Simulation summary

compound, space group, system, method, remark, result, experiment
HfZr4Zn, P4/mmm, -, TM, doubtful: it includes the strain energy of another functional's geometry, formation energy from the elements -0.06 eV atom⁻¹, -
Al₄Ga₃InSr₂Ba₂, I4mm, -, MACE-MPA-0 (machine-learned potential), -, atomic volume 28.1 Å^3/atom, -
RbBrF₂, P6₃/mmc, -, r2SCAN, without LO-TO splitting, highest phonon wavenumber at q = 0 (without LO–TO splitting) 503 cm⁻¹, -
In₂LaNaCl₆, R3, -, evGW@r2SCAN, -, calculated band gap Eg 7.48 eV, -
Cd4S2SeTe, R3m, -, r2SCAN0+SOC, -, calculated band gap Eg 1.35 eV, -
Cd2SeTe, R3m, -, r2SCAN, -, a-axis lattice constant 4.489 Å; lattice parameter c 43.95 Å; density 5.605 g/cm^3; average nearest-neighbor distance 2.717 Å, -
Sn₂WZrSe₈, C2/m, -, BEEF-vdW, -, average DOS within approximately ±0.4 eV of the Fermi level 0.498 states/eV per atom, -
Cd3Zn4O7, R3m, -, SevenNet-l3i5 (machine-learned potential), -, elastic tensor component C44 18.66 GPa; Poisson's ratio (Voigt–Reuss–Hill average) 0.395; polycrystalline P-wave velocity 4.998 km s⁻¹; transverse wave speed cT in a polycrystalline solid 2.080 km s⁻¹; elastic Debye temperature θD 288.8 K, -
Cd₂MgBeTe₄, P4̄2m, (001)-plane biaxial strain: -1.6%, PBEsol, -, "wavenumber of the lowest-lying optical phonon at the Brillouin zone centre (negative if imaginary) 34.27 cm⁻¹; relative permittivity εr (electronic contribution, averaged over directions) 7.686; n∞ (orientational average) 2.772; birefringence n∥ − n⊥ relative to the optic axis 0.050", -
YLuMg, I4mm, -, BEEF-vdW, -, avg. Fermi velocity vF 2.070 10⁵ m/s, -
Al₂GeS, I4̄2d, (110)-plane biaxial strain: -1%, HSE06, without LO-TO splitting, highest phonon wavenumber at q = 0 (without LO–TO splitting) 406 cm⁻¹, -
GaSF, R3m, under 8 GPa pressure, r2SCAN+D3(BJ), -, atomic volume 16.4 Å^3/atom, -
InAl₂Rh, I4̄m2, -, MACE-MPA-0 (machine-learned potential), -, atomic volume 16.2 Å^3/atom, -
YLaO₂H₂, P4̄m2, "SL with (m, n) = (1, 1)", SG4, -, elastic Debye temperature θD 485.3 K, -
Al₄Ga₂La, Cmmm, -, r2SCAN, -, atomic volume 19.2 Å^3/atom, -
LaHfAs, P4/nmm, -, SCAN, -, calculated band gap Eg 0.00 eV, -
SrCu2Si2, Fmmm, -, PBEsol, -, bulk modulus B 95 GPa, -
Si₇C, Pmm2, uniaxial [100] strain of -2.4%, PET-MAD-S 1.6 (machine-learned potential), -, atomic volume 17.0 Å^3/atom, -
AuPd₂V, P4/mmm, -, LDA, without LO-TO splitting, highest phonon wavenumber at q = 0 (without LO–TO splitting) 285 cm⁻¹, -
4H hexagonal silver, -, uniaxial [112̄0] strain of -1.2%, r2SCAN, -, mean transverse strain ε_trans 0.399 %, -
ZnK₂RbCsAs₂, R3m, -, SCAN+rVV10, doubtful: it includes the strain energy of another functional's geometry, formation energy from the elements -0.53 eV atom⁻¹, -
SnAl₂Sr₃Ge, Imm2, -, r2SCAN, -, average DOS within approximately ±0.2 eV of the Fermi level 0.271 states/eV per atom, -
Cs2PbSb2, Ibam, -, HSE06, -, calculated direct band gap 1.027 eV, -
HgMgO₂, R3̄m, under 4 GPa pressure, HSE06, -, a-axis lattice constant 3.161 Å; lattice parameter c 17.99 Å; density 8.219 g/cm^3; shortest Mg–X distance (X in the first shell) 2.094 Å; longest center-to-vertex distance in the Mg coordination polyhedron 2.094 Å; relative volume variation -3.831 %, -
tetragonal yttrium dicarbide, I4/mmm, (001)-plane biaxial strain: -1%, PET-OMat-S (machine-learned potential), -, atomic volume 13.7 Å^3/atom, unstrained YC2 (I4/mmm): volume = 13.95 Å³/atom (diffraction)
Ni₆VTa, Cmmm, +3% axial strain along [100] at fixed cross-section, r2SCAN, without LO-TO splitting, highest phonon wavenumber at q = 0 (without LO–TO splitting) 274 cm⁻¹, -
Ag₂LaBaSb₂, P3̄m1, -, PET-MAD-S 1.6 (machine-learned potential), -, elastic tensor component C44 26.20 GPa; Poisson's ratio (Voigt–Reuss–Hill average) 0.281; polycrystalline P-wave velocity 3.415 km s⁻¹; transverse wave speed cT in a polycrystalline solid 1.886 km s⁻¹; elastic Debye temperature θD 202.5 K, -
SnSc₂C, R3̄m, -, r2SCAN, doubtful, "bare in-plane plasma frequency ωp,ab 5.673 eV; free-carrier plasma energy in the c direction 1.930 eV; ρ × λ parallel to the c axis 48.95 10⁻¹⁶ Ω m²", -
V4InGeN2, P-6m2, -, LDA, -, average DOS within approximately ±0.2 eV of the Fermi level 0.839 states/eV per atom, -
Mg3BN3, P4/mmm, -, AFQMC, -, cohesive energy 4.567 eV atom⁻¹, -
B2 MnNi, -, uniaxial [110] strain of +1.6%, r2SCAN, -, atomic volume 12.6 Å^3/atom, unstrained MnNi (Pm-3m): volume = 13.23 Å³/atom (diffraction)
ZnNaTeH, R3̄m, -, PET-OMat-S+D3(BJ) (machine-learned potential), -, elastic tensor component C44 17.21 GPa; Poisson's ratio (Voigt–Reuss–Hill average) 0.255; polycrystalline P-wave velocity 3.442 km s⁻¹; transverse wave speed cT in a polycrystalline solid 1.972 km s⁻¹; elastic Debye temperature θD 237.3 K, -